Computed values

HfGeSi4N8 in Pm / GFN1-xTB (tight binding) (remark: doubtful: the cell and its end members may not have kept one structure) / ΔH_mix relative to GeSi2N4 (P21/m) and HfSi2N4 (P21/m) -90.05 meV per atom
GeSi3 in P3m1, As at the Si position (site 5 of 9), substituted fraction x = 1/27 / revPBE (remark: doubtful) / total magnetic moment per cell 0.020 μB / maximum spin magnetic moment on a single atom 0.004 μB
TaNbN2(11-20) surface in P-6m2, 5.9 Å slab / DFT-LDA (remark: doubtful: it includes the strain energy of another functional's geometry) / surface formation energy 3.71 J/m^2
KNi2Se2 in I4/mmm / DFT (PBEsol) / lattice parameter along the a axis 3.880 angstrom / cell length c 12.79 angstrom / ρ 5.426 g/cc / nearest-neighbor distance averaged over all atoms 2.542 angstrom / minimum distance between any two atoms 2.346 angstrom [experimental value: a = 3.904, c = 13.443 Å (diffraction)]
SnSTe in P3m1, free-standing 2D crystal, layer number N = 1 / r2SCAN meta-GGA (remark: doubtful) / vacuum work function 5.66 eV
hcp palladium(10-10) surface, 14.1 Å slab / DFT (PBEsol) / average DOS within approximately ±0.2 eV of the Fermi level 2.079 states/eV per atom
TiTaAl6 in Cmmm, In substituting for Al (site 3 of 3), 1 in 24 / DFT (PBEsol) / average DOS within approximately ±0.4 eV of the Fermi level 0.326 states/eV per atom
AuPb2Sn2 in Aea2, (100) surface, 6.9 Å film / PET-MAD-S 1.6 (machine-learned potential) / surface formation energy 0.41 J/m^2
GaAlN2, slab cut parallel to the (11-20) plane, around 8 angstroms thick, outermost aluminum swapped out for yttrium / DFT (PBEsol) / ionization energy 3.75 eV
NbWS3Se in P3m1, neutral S-site vacancy (site 3 of 3), 24-atom host supercell / DFT-LDA / average DOS within approximately ±0.4 eV of the Fermi level 0.285 states/eV per atom
CuPt-ordered InGaP2(11-20) surface, 8.1 Å slab / PW91 (remark: doubtful: it includes the strain energy of another functional's geometry) / surface formation energy 0.62 J/m^2
Sb2STe2, free-standing 2D crystal / HSEsol (remark: doubtful) / conduction band minimum below the vacuum level 4.79 eV
MgZnO2 in Pmc21, (010) surface, 11.2 Å film / r2SCAN meta-GGA / surface formation energy 1.42 J/m^2
Zn2STe in R3m, (11-20) surface, 6.1 Å film / DFT (PBEsol) / surface formation energy 0.34 J/m^2
InGaN2 in R3m, neutral Ga vacancy, 28-atom cell / r2SCAN meta-GGA / total magnetic moment per cell 3 μB / maximum spin magnetic moment on a single atom 0.493 μB
K2Au8Sn3Ge in Fmm2 / DFT (PBE) / average bond length from Ge to its 8 closest atoms 2.876 angstrom
HgSO4 in Pmn21, In substituting for Hg, 12.5% In / DFT (PBEsol) / lattice parameter along the a axis 6.649 angstrom / cell length b 4.798 angstrom / cell length c 4.847 angstrom / ⟨dNN⟩ (dopant site, 4-fold coordination) 2.160 angstrom / volume change per atom 0.331 %
rock-salt ScS in Fm-3m, (110) surface, 10.9 Å film / BLYP / surface formation energy 0.76 J/m^2
SnBiSbTe4 in R3m, free-standing 2D crystal, 2L / rev-vdW-DF2 (remark: doubtful) / ionization energy 5.04 eV
MgZn4S5, slab cut parallel to the (11-20) plane, about 8 Å thick, orientation given in the ordered crystal's axes, with selenium in place of the outermost sulfur / DFT (PBE) / nearest-neighbor distance averaged over all atoms 2.354 angstrom / out-of-plane distance between the outermost atoms 6.758 angstrom / distance from a substituent to the closest unsubstituted atom of the slab 2.387 angstrom
Sb2SSeTe in R3m / r2SCAN+D4 / theoretical direct gap Eg,dir 0.787 eV
TaNbBi2(010) surface in Imm2, 5.8 Å slab / DFT (PBE) / vacuum work function 4.02 eV
RuCuAl2(110) surface in P4/mmm, 8.6 Å slab / BLYP / vacuum work function 4.17 eV
Ga2AsSb in R3m / DFT-LDA / average DOS within approximately ±0.4 eV of the Fermi level 0.052 states/eV per atom
W4S3O5 in Cm, free-standing 2D crystal, layer number N = 1 / optB88-vdW (remark: doubtful) / conduction band minimum below the vacuum level 3.99 eV
Cu3Au-type PtNi3(111) surface, 6.3 Å slab / DFT-LDA / vacuum work function 5.58 eV
anticotunnite sodium sulphide(001) surface, 16.6 Å slab / HSE06@PBE / theoretical band-gap energy 2.91 eV
Ge4Si(100) surface in C2/m, H-terminated 11.5 Å slab / DFT (PBEsol) / conduction band minimum below the vacuum level 3.65 eV
Sc4Ir7Si6 in Im-3m, Ti substituting for Sc, 1 in 8 / r2SCAN meta-GGA / substitution energy E_sub 0.85 eV
BaSrBi in Imm2 / MACE-MPA-0 (machine-learned potential) / volume per atom 42.6 Å³/atom
K4ZnP2 in R-3m, neutral Zn-site vacancy, biaxially strained by +1% in the (0001) plane, cell of 28 atoms / DFT (PBEsol) / average outward displacement of the defect's nearest neighbors -1.008 angstrom / maximum host-atom displacement Δr_max 1.008 angstrom
Mg3La3Tl2Ga in P-6 / WC / average DOS within approximately ±0.4 eV of the Fermi level 0.503 states/eV per atom